AlB3N2P2 (space group Pmm2, No. 25) was studied in DFT (LDA), where its volume equals 13.0 Å³/atom.
Within r2SCAN+rVV10, MoVP2Cl2 (space group P-6m2) is found to have a density of states N(E) averaged over approximately E_F ± 0.2 eV of 0.816 states/eV per atom.
Within DFT-PBEsol, HfCoNiSi2 (space group I-4m2, No. 119) ((001) plane strained biaxially by -2.4%) is found to have a volume of 12.9 Å³/atom.
Within DFT-PBEsol, Cu2CdSnO4 (space group P-3m1) (at 15 GPa) is found to have a net spin moment of 0.06 μ_B/atom.
A free-standing 2D crystal of WS2 (tungsten disulphide) (uniaxially strained in-plane by +1.5%, normal to a shortest lattice vector, remaining dimensions unchanged) was studied in DFT-PBE, where its workfunction equals 5.61 eV.
ZrTaC (space group P3m1, No. 156) was studied in DFT-PBE (remark: without LO-TO splitting), where its highest optical phonon frequency at Γ equals 586 cm-1.
Within DFT-PBE, 4H-zinc(II) sulfide (relaxed from P63mc) is found to have a static relative permittivity of 9.3. In experiments on ZnS (sphalerite, F-43m), the static permittivity is 8.3 (at 10^12 Hz).
Ba3Mg2Ta3Sb10 (space group Amm2) was studied in DFT-PBE, where its volume equals 27.3 Å³/atom.
Sn3GeSi2N8 (space group Pm, No. 6) was studied in MACE-MPA-0 (machine-learned potential), where its volume equals 13.8 Å³/atom.
AgY2Ge2 (space group P4/mbm, No. 127) ((100) plane strained biaxially by +2%) was studied in LDA (VWN) (remark: doubtful: the average over energy may be far from the value at the Fermi level itself, and can even change the other way), where its density of states N(E) averaged over approximately E_F ± 0.2 eV equals 0.511 states/eV per atom.
Within DFT-PBE, Ca2SbBr (space group P-6m2, No. 187) is found to have a calculated band gap E_g of 1.15 eV.
A free-standing 2D crystal of ZrSnS2Se2 (uniaxial strain ε_xx = +2%, x ∥ shortest lattice vector) was studied in HSE03 (remark: doubtful), where its ionization potential (IP) equals 6.54 eV.
wurtzite cadmium telluride was studied in PBE+D3, where its average electron effective mass equals 0.06 m₀. Experiment gives CdTe (phase not stated) an electron mass of 0.096 m_e (zone-centre band edge, estimated for 0 K).
CuCoS2 (space group P-6m2, No. 187) was studied in DFT-PBE, where its net spin moment equals 0.45 μ_B/atom.
zinc-blende AlP (space group F-43m) (-1.6% biaxial strain in the (001) plane) was studied in PBE+D3(BJ), where its average electron effective mass equals 0.32 m₀.
Te11Se (space group C2, No. 5) ((001) plane strained biaxially by +1%) was studied in DFT-PBEsol, where its a-axis lattice constant equals 14.92 Å, its lattice parameter b equals 8.545 Å, its lattice parameter c equals 5.963 Å, its crystallographic density D_x equals 6.478 g cm⁻³, its average distance from each atom to its closest neighbor equals 2.842 Å and its shortest Te–neighbor distance in the first coordination shell equals 2.695 Å.
Mg3Cu3Sb4 (space group P-43m, No. 215) was studied in DFT-PBE, where its crystallographic density D_x equals 4.992 g cm⁻³, its average distance from each atom to its closest neighbor equals 2.700 Å, its a-axis lattice constant equals 6.297 Å and its average Sb-site bond length (6 nearest neighbors) equals 2.754 Å.
cassiterite (stannic oxide) was studied in DFT-PBE, where its average electron effective mass equals 0.16 m₀. As measured, it has an electron mass of 0.3 m_e (density-of-states).
Within AM05, TaSi3CGe3 (space group Pmm2) is found to have a density of states N(E) averaged over approximately E_F ± 0.2 eV of 0.262 states/eV per atom.
CdZnTe2 (space group P-4m2, No. 115) ((110) plane strained biaxially by +1.2%) was studied in DFT-r2SCAN, where its volume equals 32.1 Å³/atom.
ScAlIn2O6 (space group R3, No. 146) was studied in DFT-PBEsol, where its volume equals 11.2 Å³/atom.
Within DFT-r2SCAN, Al3PAs2 (space group Imm2, No. 44) (-1% axial strain in the [010] direction) (remark: doubtful) is found to have an average electron effective mass of 0.32 m₀.
PtSi (space group P63/mmc) (at 12 GPa) was studied in DFT (LDA), where its density of states N(E) averaged over approximately E_F ± 0.2 eV equals 0.339 states/eV per atom, its Fermi-surface average of v_F equals 9.007 10⁵ m/s and its enthalpy relative to the Pnma phase equals 181.8 meV/atom.
Ta2NbN3 (space group R32, No. 155) ((10-10) plane strained biaxially by +1.6%) was studied in SevenNet-l3i5 (machine-learned potential), where its energy relative to the unstrained structure equals 12.25 meV/atom and its ⟨σ_∥⟩ (tension positive) equals 11.05 GPa.
Within MACE-MPA-0 (machine-learned potential), InAl3SbAs3 (space group R3m, No. 160) (remark: without LO-TO splitting) is found to have a highest optical phonon frequency at Γ of 340 cm-1.
Within DFT-PBEsol, ScGaP2 (space group R-3m, No. 166) is found to have a density of states N(E) averaged over approximately E_F ± 0.2 eV of 0.302 states/eV per atom and a Fermi-surface average of v_F of 5.119 10⁵ m/s.
Within DFT-PBE, anduoite (ruthenium diarsenide) is found to have a volume of 17.3 Å³/atom. When it is measured, the volume is 16.61 Å³/atom (diffraction).
A sheet of Bi3SbS6 was studied in DFT-PBE, where its ΔE_f equals -0.26 eV atom⁻¹.
Within DFT-PBEsol, Ni6InAs (space group P4/mmm, No. 123) (remark: doubtful) is found to have a density of states N(E) averaged over approximately E_F ± 0.2 eV of 0.593 states/eV per atom.
Within DFT (LDA), Sn3S4Se2 (space group P-3m1) (-1.5% biaxial strain in the (0001) plane) is found to have a calculated band gap E_g of 0.53 eV.
Within DFT-r2SCAN, HfTiVN3 (space group P3m1, No. 156) ((10-10) plane strained biaxially by +0.8%) is found to have a calculated band gap E_g of 0.00 eV.
Within DFT (LDA), HfNb2TiO8 (space group Cmm2, No. 35) (+4.5% biaxial strain parallel to (010), zero out-of-plane strain) is found to have a near-E_F spin polarization of 44.92 % and a maximum local spin moment of 0.652 μ_B.